At the PET-MAD-S 1.6 (machine-learned potential) level, TaMoC2 (space group C2/m) (remark: without LO-TO splitting) shows a highest Γ-point phonon frequency of 682 cm⁻¹. As measured, MgO (magnesia, Fm-3m) has a band gap of 7.8 eV. At the HSE06 level, zinc-blende magnesium oxide shows a calculated bandgap energy of 5.24 eV. At the PBEsol level, rock-salt boron phosphide shows a DOS within ~0.2 eV of EF of 0.375 states/eV per atom, a mean Fermi velocity ⟨vF⟩ of 11.00 10⁵ m/s and a total energy per atom referenced to the zinc-blende (B3) structure of 987.2 meV atom⁻¹. According to GLLB-SC, cubic Ba2BiSbO6 (+2.4% biaxial strain in the (001) plane, other dimensions held) has an electron effective mass m* of 0.36 m₀. At the MACE-MPA-0 (machine-learned potential) level, Hf2Ti3CN4 (space group R3m) (-2% biaxial strain in the (0001) plane) shows a total energy per atom referenced to zero strain of 14.37 meV atom⁻¹ and a mean in-plane stress σ∥ (positive = tensile) of -11.12 GPa. According to PBEsol, Cu3PAs (space group P-6m2) (at 2 GPa) has a relative volume change of -1.925 %. According to r2SCAN, Ga2AlPAs2 (space group P3m1) has a directional harmonic mean hole mass ⟨1/mh*⟩⁻¹ of 0.184 m₀. According to LDA, TiSiO4 (titanium orthosilicate) (space group Cmmm) has a bulk modulus K of 277 GPa. At the PET-OMat-S (machine-learned potential) level, RhCo6Ni5 (space group P3m1) shows a G_Hill of 91.03 GPa, a VRH Young's modulus of 235.9 GPa, an elastic modulus C11 of 330.5 GPa, an elastic modulus C12 of 136.4 GPa, an elastic modulus C13 of 109.6 GPa and an elastic modulus C33 of 358.0 GPa. According to PET-MAD-S 1.6 (machine-learned potential), Si2CN4 (space group Aea2) (-2.4% biaxial strain in the (001) plane) has a V/N of 12.6 Å³ per atom. In experiments on AuAgZn2 (Fm-3m), the volume is 15.60 Å³/atom (diffraction). According to revTPSS, Heusler AuAgZn2 has a V/N of 14.9 Å³ per atom. According to MACE-MPA-0 (machine-learned potential), TaNbS5 (space group Imma) has a V/N of 25.0 Å³ per atom. According to PBE, Be3MgO4 (space group I-42m) has a V/N of 8.1 Å³ per atom. According to PBE, rock-salt LuTe (space group Fm-3m) (remark: without LO-TO splitting) has a highest Γ-point phonon frequency of 142 cm⁻¹. At the optB88-vdW level, MgSnS2 (space group P4/nmm) (at 2 GPa) shows a calculated Eg^dir of 1.261 eV. At the MACE-MPA-0 (machine-learned potential) level, T′-Nd2CuO4 (space group I4/mmm) (-3% biaxial strain in the (001) plane) shows a total energy per atom referenced to zero strain of 26.14 meV atom⁻¹ and a mean in-plane stress σ∥ (positive = tensile) of -10.44 GPa. At the LAK level, SnSiGe2 (space group P3m1) (P3m1 order with 17% unlike pairs) (remark: doubtful: it includes the strain energy of another functional's geometry) shows a formation energy of 0.13 eV atom⁻¹. According to PBEsol, theta-CuGa2 (space group P4/mmm) (-2.25% biaxial strain in the (001) plane, other dimensions held) has a DOS within ~0.2 eV of EF of 0.247 states/eV per atom, a mean Fermi velocity ⟨vF⟩ of 11.01 10⁵ m/s, a total energy per atom referenced to zero strain of 10.47 meV atom⁻¹ and a mean in-plane stress σ∥ (positive = tensile) of -5.107 GPa. At the PBE+U level, SrCaV4O8 (space group Imm2) shows a V/N of 14.8 Å³ per atom. According to HSE06+D3(BJ), HfSiO4 (hafnium silicate) (space group F-43m) has a calculated Eg^dir of 6.322 eV. According to HSE06, HfZrGeSnO8 (space group I-4) has a calculated bandgap energy of 5.26 eV. According to PET-OMAD-S (machine-learned potential), Hf4ZnSi (space group I422) (+2% uniaxial strain along [110]) has a V/N of 18.7 Å³ per atom. At the LDA level, Li3Co4O4F3 (space group I4/mmm) shows a magnetic moment of 0.84 μ_B/atom. According to PW91, LuNi2 Laves phase (space group Fd-3m) (+1.6% uniaxial strain along [001]) has a DOS within ~0.2 eV of EF of 0.678 states/eV per atom.